Calculated properties

1. 1T-SnSSe, two-dimensional structure, 2-layer: PBE+D3(BJ) calculated energy gap 0.81 eV; vs experiment: SnSSe (alloy, P-3m1): band gap 1.59 eV (nanostructure, diffuse reflectance)
2. InGaNAs (11-20) surface [No. 156], 5.6 Å thick film: DFT (LDA) calculated energy gap 0.39 eV
3. indium monoantimonide, thin (110)-oriented layer, about 11 Å thick, with bismuth in place of the outermost antimony: DFT (LDA) calculated energy gap 0.41 eV
4. wurtzite indium monophosphide (10-10) surface, 7.2 Å thick film: DFT-PBE calculated energy gap 1.18 eV; vs experiment: InP (P63mc): band gap 1.42 eV (nanostructure, 300 K, photoluminescence)
5. TaAs [I41md]: DFT (LDA) calculated energy gap 0.00 eV
6. molybdenum(IV) oxide [No. 194]: PBE+D3(BJ) calculated energy gap 0.65 eV
7. AlB2N3 (100) surface [No. 44], 8.2 Å thick film: DFT (LDA) calculated energy gap 2.34 eV
8. rock salt ytterbium(II) sulfide (001) surface, 17.0 Å thick film: HSEsol (remark: 4f levels left out) calculated energy gap 2.72 eV; vs experiment: bulk YbS (Fm-3m): optical gap 0.98 eV (optical spectroscopy)
9. ordered Sc0.5In0.5N [No. 123]: vdW-DF-cx calculated energy gap 0.58 eV
10. rock salt NaCl: HSE06@PBE calculated energy gap 6.30 eV; vs experiment: band gap 8.5 eV
11. ScAg, (110) film, about 12 Å thick, with Mg for the outermost Sc: DFT-PBE calculated energy gap 0.00 eV
12. ScSbSe2Te [No. 160]: DFT-HSE06 calculated energy gap 0.77 eV
13. Sc2TiSiO7 [Cm]: DFT-PBE calculated energy gap 4.10 eV
14. In2CTe (11-20) surface [No. 160], 8.0 Å thick film: DFT-HSE06 calculated energy gap 1.14 eV
15. GaBN2 (11-20) surface [No. 160], 8.6 Å thick film: HSE06@PBE calculated energy gap 3.37 eV
16. AgIn, thin (100)-oriented layer, thickness ≈ 7 Å, indices referred to the ordered cell: rev-vdW-DF2 calculated energy gap 0.00 eV